Ce2Zn5Pb (Cmcm): theory against experiment

Volume. Calculations give 21.29 Å³/atom with r²SCAN. Experiment gives 21.64 Å³/atom (200 K, diffraction).